DFT results

At the HSE level, Zr3VCN (space group Imm2) shows an E_f of -0.89 eV/atom.
At the r2SCAN+rVV10 level, Sc2RuNi (space group P4/mmm, #123) (at a pressure of 10 GPa) shows a density of states N(E) averaged over approximately EF ± 0.2 eV of 0.372 states/eV per atom.
At the r²SCAN level, Cd2SnSiP4 (space group I-42m, #121) (constrained to the Cd2SnSiAs4 lattice) shows a mean nearest-neighbor separation of 2.461 angstrom and a mean distance d_avg of the 4 nearest atoms from the P site of 2.576 angstrom.
At the HSE06+D3(BJ) level, BiAs2PS6 (space group Pm, #6) shows a theoretical energy band gap of 1.31 eV.
At the PET-OMat-S+D3(BJ) (machine-learned potential) level, zinc-blende ZnSe (space group F-43m) shows a volume of 22.7 Å³/atom. Experiment gives ZnSe (F-43m) a volume of 22.76 Å³/atom (diffraction).
According to HSE06+D3(BJ), Sn2S3Te (space group Pm) has a volume of 24.0 Å³/atom.
According to GGA-PBEsol, InGaScP3 (space group P63mc) (on the lattice of InGaAlP3) has a theoretical minimum direct energy gap of 1.078 eV.
At the DFT-LDA level, BaSrZnWO6 (space group F-43m) shows an E_f of -2.96 eV/atom.